Calculated properties

AgCuS in Cmcm, #63 by DFT-HSE06 => cell volume per atom 19 Å3/atom [measured: volume 18.00 Å³/atom (diffraction)]
NaInS₂ in R3̄m, #166 by DFT-r2SCAN => cell volume per atom 21 Å3/atom [measured: volume 20.76 Å³/atom (diffraction)]